BEEF-vdW, with its ensemble's spread run on CsCl-type TiFe finished: heat of formation = -0.38 eV/atom [measured: formation enthalpy = -45 kJ/mol (at 298 K, by solution calorimetry)]
MACE-MPA-0 (a learned potential that was trained on PBE), at its own relaxed structure and not DFT's run on orthorhombic GeS2 (Fdd2) finished: heat of formation = -0.33 eV/atom [measured: GeS2 (phase not stated): formation enthalpy = -125.4 kJ/mol (298 K)]
rev-vdW-DF2 run on fluorite-type AuGa2 finished: heat of formation = -0.22 eV/atom
optB86b-vdW run on orthorhombic BaZn2As2 finished: heat of formation = -0.73 eV/atom
DFT (r2SCAN) run on trigonal Ca1 P2 Zn2 (P-3m1) finished: heat of formation = -0.85 eV/atom
revPBE+D3 run on CdO (Fm-3m) finished: heat of formation = -1.03 eV/atom [measured: formation enthalpy = -61.7 kcal/mol (monteponite, 298 K)]
BLYP run on Heusler Co2TiAl (Fm-3m) finished: heat of formation = -0.62 eV/atom [measured: formation enthalpy = -220 kJ/mol (powder, 298 K, high-temperature direct synthesis calorimetry)]
HSE06+D3 run on tetragonal Cu1 Gd2 O4 (I4/mmm) finished: heat of formation = -2.80 eV/atom
rVV10 run on zinc-blende GaSb (F-43m) finished: heat of formation = -0.14 eV/atom [measured: formation enthalpy = -41.8 kJ/mol, or -0.217 eV/atom (298 K)]
revPBE run on trigonal Br2 Fe1 (P-3m1) (remark: it relaxed far from the starting structure) finished: heat of formation = -0.44 eV/atom [measured: formation enthalpy = -60.02 kcal/mol (298 K)]
rev-vdW-DF2 run on penroseite (NiSe2) finished: heat of formation = -0.28 eV/atom [measured: formation enthalpy = -109 kJ/mol, or -0.376 eV per atom (give or take 0.044, at 298 K)]
DFT (PBE) run on cubic BAs finished: heat of formation = -0.03 eV/atom
DFT (PBE) run on gamma-Ag2WO4 finished: heat of formation = -1.24 eV/atom [measured: Ag2WO4 (phase not stated): formation enthalpy = -221.2 kcal/mol (298 K)]
OFR2 run on wurtzite AlN (P6_3mc) finished: heat of formation = -1.50 eV/atom [measured: formation enthalpy = -318 kJ/mol (hexagonal, 298.15 K)]
LAK run on cubic Ni1 Sc1 (Pm-3m) finished: heat of formation = -0.39 eV/atom [measured: formation enthalpy = -89.3 kJ/mol (give or take 0.024, by direct synthesis calorimetry)]
r²SCAN+rVV10 run on CuHg(SeO3)2 (P21/c) finished: heat of formation = -0.79 eV/atom
PBE0 run on CeRh3 (Pm-3m) finished: heat of formation = -0.73 eV/atom
r²SCANh run on tetragonal As1 Fe2 (P4/nmm) finished: heat of formation = -0.04 eV/atom
DFT (PBEsol) run on rock-salt TaC (Fm-3m) finished: heat of formation = -0.67 eV/atom [measured: formation enthalpy = -144.63 kJ/mol (298 K)]
DFT (r2SCAN) run on monoclinic Cl1 O8 Pb2 Se2 V1 (P2_1) finished: heat of formation = -1.47 eV/atom
PBE0 run on tetragonal Ge2 Mn1 Na2 Se6 (I4/mcm) finished: heat of formation = -0.77 eV/atom
OFR2 run on A15 Nb3Ge (Pm-3n) finished: heat of formation = -0.31 eV/atom
optB88-vdW run on B2 TiOs (Pm-3m) finished: heat of formation = -0.75 eV/atom
r²SCANh run on monoclinic Li2 Se4 Sn1 Zn1 (Pc) finished: heat of formation = -0.98 eV/atom